Calculated properties

- Pb₅Se₅Te (C2/m): r²SCAN heat of formation -0.45 eV per atom
- Sn3Ge5 (P-43m): DFT-LDA volume per atom 25.9 Å^3/atom
- ordered ZnS₀.₆₂₅Se₀.₂₅Te₀.₁₂₅ (P3m1), +0.75% biaxial strain parallel to (0001): HSE photon energy at which the absorption coefficient reaches 10 μm⁻¹ 3.880 eV, reflectance (589 nm) 18.77 %, refractive index n (λ = 589 nm) 2.529, Im(ñ) at 589 nm 0.010, refractive index n (λ = 193 nm) 3.063, Im(ñ) at 193 nm 1.905
- Ti3Ru3IrPt2Sn3 (Imm2), +0.75% uniaxial strain along [100]: GGA-PBEsol volume per atom 15.6 Å^3/atom
- Mo₄Ru₅Ag (C2/m): GGA-PBEsol bulk modulus B_0 277 GPa
- silicon monotelluride (SiTe) (Cmc2₁), under uniaxial strain of -0.75% in the [001] direction: TASK (remark: doubtful) m_e* 0.55 m₀
- Sn₂Si₅C (I4̄): MS2 calculated band gap E_g 0.72 eV
- LaTiNO2 (I212121): r²SCAN lattice parameter a 5.615 Å, cell length b 5.631 Å, unit-cell parameter c 7.784 Å, crystal density 6.282 g/cc, average distance from each atom to its closest neighbor 2.079 Å, smallest first-neighbour distance of nitrogen 1.933 Å
- BaSr2RuSb2O6 (P3m1), +3% biaxial strain in the (0001) plane: PET-MAD-S 1.6 (machine-learned potential) E(ε) − E(0) 14.26 meV/atom, ⟨σ_∥⟩ (tension positive) 4.500 GPa
- ZnSnBr₆ (R3̄): BLYP m_e* 0.31 m₀
- K₃Ag₃As₂ (R3̄m): r²SCAN volume per atom 27.6 Å^3/atom; vs lab value: volume 27.64 Å³/atom (diffraction)
- CdLaPd₂ (R3̄m): GGA-PBEsol density of states within about 0.2 eV of the Fermi energy 0.518 states/eV per atom, average band velocity magnitude at E_F 4.947 10⁵ m/s
- ordered Sb₂Se₀.₅S₀.₅ (P3̄m1): rVV10 heat of formation -0.12 eV per atom
- BaRuGeO6 (P312): r²SCAN net magnetic moment μ 0.22 μ_B/atom
- RbCdCl₂Br (P4/mmm), under uniaxial strain of +2% in the [001] direction: EV93 m_e* 0.26 m₀
- Rh₂AgGe (Pm3̄m): r²SCAN density of states within about 0.4 eV of the Fermi energy 0.498 states/eV per atom, energy relative to the Fm3̄m ordering -40.32 meV/atom
- CoPt3Ni2Ta3 (Imm2): MACE-MPA-0 (machine-learned potential) heat of formation -0.01 eV per atom
- Ni₂Ag₂Cu₃Al₃ (Cm), external pressure of 6 GPa: DFT-LDA density of states within about 0.2 eV of the Fermi energy 0.376 states/eV per atom
- SrAuAs (P6̄m2), -2.4% biaxial strain parallel to (0001): DFT-LDA volume per atom 23.0 Å^3/atom
- ordered Si₀.₅Sn₀.₅ (P3̄m1), under uniaxial strain of +2% in the [112̄0] direction: r²SCAN E(ε) − E(0) 3.629 meV/atom, σ_uniaxial (tensile > 0) 2.127 GPa
- Hg₂SiSe₄ (I4̄2m): r²SCAN+D4 volume per atom 27.7 Å^3/atom
- Mg2YSbO6 (R3): r²SCAN second-order elastic constant C33 236.6 GPa, second-order elastic constant C44 88.73 GPa, VRH Poisson's ratio 0.267, longitudinal wave speed c_L in a polycrystal 7.226 km/s, transverse acoustic velocity v_T in polycrystalline form 4.073 km/s, Debye temperature from elastic constants 595.2 K
- SrCd₂Cl₆ (C2/m): HSE calculated minimum vertical band gap 4.964 eV
- Ca₃PbSe₄ (P4/mmm): r²SCAN Debye temperature from elastic constants 284.5 K